DFT results

Al2Ga4S3Se3 (space group Cm, #8) by PET-OMat-S+D3(BJ) (machine-learned potential) → formation energy per atom -0.70 eV/atom
chalcopyrite copper indium telluride by GGA-PBE → atomic volume 31.3 Å^3/atom [lab value: volume 29.33 Å³/atom (diffraction)]
AlPO4 (space group P21), (001) surface, 13.5 Å film by WC → computed lowest direct band-gap energy E_dir 4.504 eV
Sn3Si3N8 (space group P-6), O substituting for N (next to 3 Si), 1 in 16 by r²SCAN → substitutional energy -0.65 eV
ReO3-type tungsten(VI) oxide, neutral point defect Vac_O, 32-atom supercell by LAK (remark: doubtful: the moment doesn't fit the electron count, so bands are partly filled on this k-mesh) → total spin moment per cell 0.666 μ_B, largest local spin magnetic moment μ_spin 0.173 μ_B
gold (111) (space group Fm-3m, #225), t_film = 9.4 Å by PBE+D3 → DOS within ~0.2 eV of EF 0.310 states/eV per atom
Ge2NbSi2Ti3 (space group Pm, #6), point defect Cu_Si (site 1 of 2), 1 of 8 replaced by r²SCAN+rVV10 → substitutional energy 0.74 eV
GaAl3O6 (space group R-3), (11-20) surface, 9.8 Å film by r²SCAN+D3(BJ) → electron affinity 3.72 eV
MoS5SeW2, neutral point defect S_W (next to 5 S and 1 Se) in a sheet, 27-atom supercell by revPBE (remark: doubtful) → electron affinity 4.66 eV
Rh3W (0001) (space group P63/mmc, #194), t_film = 10.8 Å by BLYP → DOS within ~0.2 eV of EF 1.055 states/eV per atom
BrClTi (space group P4/nmm, #129) by SevenNet-l3i5 (machine-learned potential) (remark: without LO-TO splitting) → highest Γ-point phonon frequency 228 cm-1
NbP2Ta (space group Imm2, #44), point defect Ge_P (site 3 of 6), Ge doping level: 16.7% by GGA-PBE → cell parameter a 3.379 Å, length of lattice vector b 3.340 Å, cell parameter along the c axis 34.63 Å, average bond length at the dopant site (6 nearest neighbors) 2.624 Å, volume change per atom 2.086 %